Simulation summary

- Ga4AlN5 (I-4), (100) surface, 14.1 Å film: HSE06@PBE calculated lowest direct bandgap 0.775 eV [lab value: Al0.2Ga0.8N (alloy, P63mc): band gap 3.81 eV (film, photoluminescence peak)]
- cubic Tl$_4$BrCl$_3$ (Pm$\bar{3}$m): MACE-MPA-0 (machine-learned potential) excess enthalpy over a mechanical mixture of Fm$\bar{3}$m TlBr and Fm$\bar{3}$m TlCl 4.468 meV atom⁻¹
- wurtzite ZnSe (P63mc), (10-10) surface, 6.9 Å film: HSE06@PBE calculated band gap 2.87 eV [lab value: bulk ZnSe (wurtzite, P63mc): band gap 2.8 eV (0 K, direct)]
- orthorhombic Zr$_2$HfSiO$_8$ (Cmm2), neutral O vacancy ($\mathrm{V_{O}}$) (site 2 of 4), 24 atoms per supercell, pure elements as reference: DFT-r2SCAN (remark: doubtful: it includes the strain energy of another functional's geometry) E$_f$ 7.08 eV
- RbK3Bi8 (P-4m2): DFT-PBEsol E$_{form}$ -0.31 eV/atom
- hexagonal Sc$_3$NTe$_3$ (P$\bar{6}$2m), Si substitutional on N ($\mathrm{Si_{N}}$), on 1 of 4 sublattice sites: DFT-PBEsol substitution energy 3.31 eV
- HfMoN2 (P-6m2): DFT-PBEsol lowest zone-centre optic mode frequency (negative when imaginary) 94.10 cm^-1
- monoclinic In$_2$AgAu$_5$O$_4$ (Pm): PW91 calculated band gap 0.00 eV
- tetragonal BaCaTi$_2$O$_6$ (P4mm), neutral Ti vacancy ($\mathrm{V_{Ti}}$) (5-fold site), 30-site supercell: r2SCAN+rVV10 (remark: doubtful: the moment doesn't fit the electron count, so bands are partly filled on this k-mesh) M$_{tot}$ per cell 3.875 μ_B, max. atomic spin moment m$_s$ 0.952 μ_B
- tetragonal SiO$_2$ (I4/mcm), neutral interstitial Si ($\mathrm{Si_{i}}$), 24-atom host supercell, Si-rich regime: DFT-PBE (remark: doubtful: it includes the strain energy of another functional's geometry) E$_f$ 4.22 eV
- trigonal Ti$_3$CN$_2$ (P$\bar{3}$m1), neutral C-on-N antisite ($\mathrm{C_{N}}$), 24 atoms per supercell, pure elements as reference: PET-OMat-S (machine-learned potential) E$_f$ 1.68 eV
- orthorhombic SnSiO$_4$ (C222$_1$), (110) surface plane, 5.1 Å thin film: HSE06@PBE calculated band gap 4.42 eV
- monoclinic Sn$_3$SeTe$_2$ (C2/m), (010) surface plane, 13.1 Å thin film: DFT-HSE06 calculated band gap 0.90 eV
- WMoSe2Te2 (Pmn21): PET-MAD-S 1.6+D3(BJ) (machine-learned potential) bulk modulus B$_0$ 40 GPa
- orthorhombic TaAlB$_4$ (Pmmm), Pb substitutional on Al ($\mathrm{Pb_{Al}}$), on 1 of 4 sublattice sites: DFT-PBEsol electronic DOS in a window of about ±0.4 eV centered on the Fermi energy 0.242 states/eV per atom
- PdTe$_2$, (10$\bar{1}$0)-cut slab, thickness of about 11 Å, with substitution of the outermost Te by I: DFT-PBE electronic DOS in a window of about ±0.2 eV centered on the Fermi energy 0.295 states/eV per atom